Simulation summary

tetragonal Sc3Pd7Au2 [P4/mmm, no. 123]
functional: r2SCAN+rVV10
calculated band gap Eg: 0.00 eV

monoclinic Mg15Ti2O14NF4 [P2/m, no. 10]
functional: r²SCAN
spectral width of the transparent region above the lowest plasmon frequency: 0.20 eV
width of the spectral range with hyperbolic behavior: 0.84 eV
chroma C*: 11
CIELAB lightness: 35
a* (CIE 1976 L*a*b*): 7
b*: 8

hexagonal LiTiAlB6 [P6mm, no. 183]
functional: r²SCAN
enthalpy of formation: -0.45 eV atom⁻¹

rhombohedral Nb2CSb [R3m, no. 160]
functional: rev-vdW-DF2
volume: 15.8 Å³ per atom

tetragonal Be2SiCN4 [I-42m, no. 121]
functional: r²SCAN
volume: 7.1 Å³ per atom

orthorhombic Mn2Co4GeSi [Amm2, no. 38]
functional: r²SCAN
volume: 11.3 Å³ per atom

trigonal Rb2Na2Sn2Sb2BrCl [P-3m1, no. 164]
functional: HSE06+D3
volume: 31.4 Å³ per atom

K2V3O8 [P4bm]
functional: HSE
calculated band gap Eg: 3.13 eV
experiment: optical gap = 0.5 eV (in the basal plane, ab-plane reflectance with Kramers-Kronig analysis)